Crystal, Symmetry, Case, Theory, Remark, Result, experimental value
famatinite-type Ga3AlAs4, -, -, MACE-MPA-0 (machine-learned potential), -, lowest zone-center optical phonon frequency (negative if imaginary) 84.68 cm^-1, -
intermetallic Ag3Cu3Sn2, "Pm, No. 6", -, PET-OMAD-S (machine-learned potential), -, lowest zone-center optical phonon frequency (negative if imaginary) 62.26 cm^-1, -
BiSbTe3, -, atomically thin sheet, PBE+D3, doubtful, E_vac − E_CBM 3.61 eV, -
tantalum niobium carbide TaNb4C5, "R-3m, No. 166", +3% equibiaxial strain in (0001), LDA (VWN), "doubtful: the k-mesh, or the interpolation on it, may be too coarse", DOS near EF (about ±0.2 eV) 0.414 states/eV per atom, -
titanium tantalum germanide TiTaGe2, "Pmm2, No. 25", +2.4% equibiaxial strain in (001), DFT-r2SCAN, -, DOS near EF (about ±0.2 eV) 0.436 states/eV per atom; mean magnitude of the group velocity on the Fermi surface 6.465 10⁵ m/s, -
cubic lead hafnate, -, Pmmm initial structure, DFT-PBE, -, calculated Eg (direct) 2.477 eV, "PbHfO3 (perovskite, Pbam): band gap = 3.4 eV (optical measurement)"
tantalum platinum sulfide TaPtS4, -, "atomically thin sheet, biaxial strain ε∥ = +1.5%", PET-MAD-S 1.6 (machine-learned potential), without LO-TO splitting, highest phonon wavenumber at q = 0 (without LO–TO splitting) 330 cm^-1, -
barium strontium tin oxide Ba2SrSn3O9, "P4/mmm, No. 123", -3% equibiaxial strain in (001), HSE06@PBE, -, calculated Eg (direct) 3.933 eV, -
Al2PAs, "R3m, No. 160", -0.5% equibiaxial strain in (0001), GFN1-xTB (tight binding), -, volume 21.3 Å³/atom, -
B2NP, "R3m, No. 160", -, DFT (LDA), -, lattice parameter along the a axis 2.876 Å; lattice parameter c 14.34 Å; calculated density 3.231 g/cm^3; mean NN distance 1.673 Å; shortest center-to-vertex distance in the P coordination polyhedron 1.836 Å; maximum first-shell P–neighbour separation r_max 1.950 Å, -
PbCdSSe, "P3m1, No. 156", under uniaxial strain of -0.5% in the [11-20] direction, DFT-r2SCAN, -, average lateral strain 0.165 %, -
GaAlP2, P-4m2, -0.75% uniaxial strain along [001], GFN1-xTB (tight binding), -, volume 21.9 Å³/atom, -